Computed values

We ran SOGGA on Ni2Pd2Si (space group Cmmm, no. 65) ((1+1) SL) and found that its electronic DOS in a window of about ±0.4 eV centered on the Fermi energy is 0.771 states/eV per atom.
When MgZn3Hg2S2Se4 (space group Cm) is calculated with r2SCAN, the electron effective mass m* is 0.12 mₑ.
We ran r2SCAN on Hf4Au2AlIn (space group P4/nmm, no. 129) ((2+2) SL) and found that its average volume per atom is 19 Å^3/atom.
We ran LDA on strontium metasilicate (SrSiO3) (space group Pm-3m, no. 221) and found that its ΔEf is -3.2 eV atom⁻¹. Experimentally, SrSiO3 (C2/c) has a formation enthalpy of -1633.9 kJ/mol (298 K).
When RhAuCd4 (space group P4/mmm, no. 123) is calculated with PBEsol, the average volume per atom is 21 Å^3/atom.
When Zr3Ta3Ir2 (space group R32, no. 155) is calculated with vdW-DF-cx, the electronic DOS in a window of about ±0.4 eV centered on the Fermi energy is 0.824 states/eV per atom.
We ran r2SCAN on CoNiPt2 (space group Pmmm) (2 + 2 superlattice) (remark: doubtful: it includes the strain energy of another functional's geometry) and found that its ΔEf is -0.1 eV atom⁻¹.
When ordered ZrSi0.5Ge0.5 (space group P21/c, no. 14) ((2+2) SL) is calculated with PBEsol, the calculated E_gap is 0.0 eV.
We ran HSE06 on Ag2In (space group Cmcm, no. 63) and found that its average volume per atom is 19 Å^3/atom.
We ran RPA@r2SCAN on magnesium germanium diphosphide (MgGeP2) (space group R3m, no. 160) and found that its ΔEf is -0.2 eV atom⁻¹.
When TaNbN2 (space group Pmma) (1 + 1 superlattice) is calculated with r2SCAN, the mass per unit volume is 11.80 g/cm3, the ⟨dNN⟩ is 2.206 Å, the lattice parameter along the a axis is 5.602 Å, the b is 2.959 Å, the unit cell dimension c is 5.127 Å and the average distance between Nb and its 6 nearest neighbours is 2.209 Å.
When ceria (ceric oxide) is calculated with HSE06, the isotropic aggregate VP is 6.621 km s⁻¹, the polycrystalline transverse sound velocity is 3.376 km s⁻¹ and the Debye temperature ΘD from the average sound velocity is 477.9 K. Experimentally, it has a longitudinal speed of sound of 6.357 km/s (cubic fluorite, ceramic, ultrasonic time of flight in Paris-Edinburgh press), a transverse speed of sound of 3.39 km/s (cubic fluorite, ceramic, ultrasonic time of flight in Paris-Edinburgh press) and a Debye temperature of 455 K (polycrystal, calorimetric, T^3 term of the heat capacity below 10 K).
When L12 PtCo3 is calculated with r2SCAN-L, the electronic DOS in a window of about ±0.4 eV centered on the Fermi energy is 1.040 states/eV per atom, the spin polarization ratio near the Fermi energy is -67.31 % and the maximum local spin moment is 1.792 Bohr magnetons.
When La2Y2Mg2AlGa (space group Pma2, no. 28) ((2+2) SL) is calculated with r2SCAN, the electronic DOS in a window of about ±0.4 eV centered on the Fermi energy is 0.694 states/eV per atom.
We ran TPSS on NaAgCdSeS (space group P3m1, no. 156) ((1+1) SL) and found that its ΔEf is -0.6 eV atom⁻¹.
When UPS (space group P4/nmm, no. 129) is calculated with PBEsol+SOC (remark: doubtful), the calculated E_gap is 0.0 eV. As measured, it has a band gap of 0 eV (metallic, no gap).
We ran vdW-DF2 on Cr2TiTe2Se2 (space group P21/m, no. 11) ((2+2) SL) (remark: doubtful: it includes the strain energy of another functional's geometry) and found that its ΔEf is -0.4 eV atom⁻¹.
When ZrGeO4 (space group I41/a) is calculated with r2SCAN (remark: doubtful: two programs disagree under PBEsol), the average distance between Ge and its 4 nearest neighbours is 1.775 Å.
When CuNiZn2Ge (space group P2/m, no. 10) ((1+1) SL) is calculated with MACE-MPA-0 (machine-learned potential), the bulk modulus K is 103 GPa.
When VPdAu (space group Pmmn, no. 59) ((2+2) SL) is calculated with PBEsol, the ΔEf is -0.2 eV atom⁻¹.
We ran PBEsol on CuBSeS (space group P-4, no. 81) ((2+2) SL) and found that its electron effective mass m* is 0.48 mₑ.
We ran r2SCAN on hexagonal close-packed yttrium and found that its mass per unit volume is 4.405 g/cm3, its ⟨dNN⟩ is 3.556 Å, its lattice parameter along the a axis is 3.685 Å, its unit cell dimension c is 5.700 Å and its average distance between Y and its 12 nearest neighbours is 3.621 Å. Experimentally, it has a density of 4469 kg/m³ (293 K) and a = 3.67 Å (hcp, 298 K).
We ran HSE06 on LaAuInGa2 (space group Imm2, no. 44) and found that its average volume per atom is 22 Å^3/atom.
We ran HSE06+D3(BJ) on bismuth selenide iodide (BiSeI) (space group P63mc, no. 186) and found that its ΔEf is -0.6 eV atom⁻¹. When BiSeI (Pnma) is measured, the formation enthalpy is -103 kJ/mol (at 298 K, by electromotive force measurements).
We ran r2SCAN on HfTiAs (space group Cmm2, no. 35) ((2+2) SL) and found that its calculated E_gap is 0.0 eV.
When CsRbCaMgSb2 (space group Pmm2, no. 25) ((1+1) SL) is calculated with r2SCAN, the mass per unit volume is 3.735 g/cm3, the ⟨dNN⟩ is 3.352 Å, the lattice parameter along the a axis is 5.155 Å, the b is 5.161 Å, the unit cell dimension c is 8.795 Å and the average distance between Rb and its 9 nearest neighbours is 3.978 Å.
When V6RhGa (space group Pm-3) is calculated with PBEsol+DMFT, the largest long-lived d-shell local moment in the paramagnetic state is 0.274 Bohr magnetons, the max. instantaneous d moment is 1.903 Bohr magnetons and the quasiparticle mass enhancement is 1.306.
We ran DSH on AlGaS2Te (space group Imm2, no. 44) ((1+1) SL) and found that its median energy of optical transitions is 7.137 eV.
When a sheet of Ni2AsSe2 (two layers, turned 180°, Se over Se) is calculated with vdW-DF, the work function Φ is 5.3 eV.
When Y2RuZnB (space group P4/mmm, no. 123) is calculated with r2SCAN, the calculated E_gap is 0.0 eV.
When BaSrMg6Ag4 (space group Pmmm) (1 + 1 superlattice) is calculated with HSE06, the calculated E_gap is 0.0 eV.
When Zr2CoNiGe2 (space group Pmc21, no. 26) ((1+1) SL) is calculated with r2SCAN+rVV10, the average volume per atom is 15 Å^3/atom.